Task: estimate the PBE+D3(BJ) result for In8Te3Se3S2 [Pm] (-1% biaxial strain in the (001) plane).
Answer: strain energy E_s 1.389 meV per atom and mean in-plane normal stress in the tension-positive convention -0.717 GPa

Q: What does PBE give for Fe3In2 [R-3m]?
A: The total magnetic moment per atom is 1.19 Bohr magnetons per atom.

Task: estimate the PBE result for GaInPAs [I2₁2₁2₁, no. 24] (ε = -1.5% along [010], all other strain components zero) (remark: doubtful: the gap is so narrow that the bands may be inverted).
Answer: direction-averaged hole mass m_h (harmonic mean) 0.060 mₑ

Task: estimate the revTPSS result for Sb [I4₁/amd, no. 141].
Answer: electronic density of states near the Fermi level (within about 0.2 eV) 0.530 states/eV per atom and average v_F 13.77 10⁵ m/s

Task: estimate the HSE06 result for ordered Sn₀.₅Ge₀.₅O₂ [P4̄2₁m, no. 113].
Answer: calculated minimum direct energy gap 2.456 eV

Q: What does PBE+D3(BJ) give for VBiC₂ [P6₃mc, no. 186] (biaxially strained by +1.2% in the (0001) plane)?
A: The strain energy E_s is 4.002 meV per atom and the mean in-plane normal stress in the tension-positive convention is 3.109 GPa.

Task: estimate the MACE-MPA-0 (machine-learned potential) result for CrRe₂ [P3̄m1, no. 164] (remark: without LO-TO splitting).
Answer: top zone-centre optical mode 184 1/cm

Q: What does PBEsol give for GeSi7 [R3m] (-3% biaxial strain in the (0001) plane) (remark: doubtful: the gap is so narrow that the bands may be crossed or inverted)?
A: The calculated minimum direct energy gap is 1.519 eV.

Q: What does PBEsol give for antifluorite PtK₂Cl₆ [Fm3̄m, no. 225] (remark: without LO-TO splitting)?
A: The top zone-centre optical mode is 345 1/cm.
Experiment gives PtK2Cl6 (Fm-3m) a highest zone-centre phonon of 346 cm⁻¹ (cubic, powder, Raman and INS).

Task: estimate the PBE result for SbSe₃ [P4/mmm, no. 123].
Answer: electronic density of states near the Fermi level (within about 0.2 eV) 0.560 states/eV per atom

Task: estimate the LDA result for ordered Si₀.₅Ge₀.₂₅Sn₀.₂₅ [P4̄m2, no. 115] (biaxially strained by +1.2% in the (001) plane).
Answer: atomic volume 23.9 Å^3/atom

Q: What does PBEsol give for NbTaAl₂O₈ [Pnc2, no. 30] (biaxially strained by -0.75% in the (100) plane)?
A: The strain energy E_s is 1.633 meV per atom and the mean in-plane normal stress in the tension-positive convention is -3.220 GPa.